Formula	Symmetry	System	Theory	Remark	Result	lab value
hexagonal K3As	#194	substitutional calcium on the potassium site (11-fold site), 5.56% Ca-doped	PBEsol	-	lattice constant a 5.725 Å; lattice constant c 10.12 Å; mean distance from the doped site to its 11 nearest neighbours 3.535 Å; change in volume per atom -0.173 %	-
monoclinic Hf2ZrS3Se3	#8	2D slab, 1-layer	PBE+D3(BJ)	-	ionization energy 5.77 eV	-
LaY3O6	Cm	(010) surface, 7.3 Å film	PBEsol	-	ionization energy 4.07 eV	-
Ga8TeSe3S4	-	2D slab	LDA	doubtful	ionization energy 6.07 eV	-
orthorhombic Ga2AlSb3(100) surface	#44	t_film = 6.5 Å	optB88-vdW	-	computed band gap 0.18 eV	-
WReO6	Cmmm	neutral O vacancy (site 6 of 6), 24-atom cell, from the pure elements	PBE	doubtful: it includes the strain energy of another functional's geometry	defect formation energy 3.84 eV	-
Cs2AgBi	Cmcm	-	PBE+D3(BJ)	-	energy of formation -0.36 eV/atom	-
Cu5Al	P2/m	-	PBE	-	volume 12.3 Å³/atom	-
ordered GeSe0.5S0.5	-	2D slab	r2SCAN	doubtful: it includes the strain energy of another functional's geometry	energy of formation -0.12 eV/atom	-
trigonal InGaAsSb	#156	-	PBE	-	lattice constant a 4.366 Å; lattice constant c 7.245 Å; density 5.293 g/cm³; mean distance to the nearest neighbour 2.653 Å; shortest distance between two atoms 2.623 Å	-
hexagonal ordered GaSe0.5S0.5	#187	-	PBE+D3(BJ)	-	energy of formation -0.64 eV/atom	-
Ir2Cu	I4/mcm	(101) surface, 3.5 Å film	RPBE	-	work function 4.54 eV	-
tetragonal NbTiO4	#119	-	r2SCAN	-	computed band gap 0.00 eV	-
3R-TaS2	-	2D slab, 4 layers thick	PBE	-	work function 5.97 eV	TaS2 (P63/mmc): work function 5.6 eV
zinc blende InSb(110) surface	-	t_film = 13.8 Å	r2SCAN	-	electron affinity 3.87 eV	electron affinity 4.59 eV (single crystal, (110) face, photoelectric threshold minus gap)
alpha-Zr(11-20) surface	#194	t_film = 8.0 Å	BLYP	-	density of states within about 0.4 eV of the Fermi level 1.509 states/eV per atom	-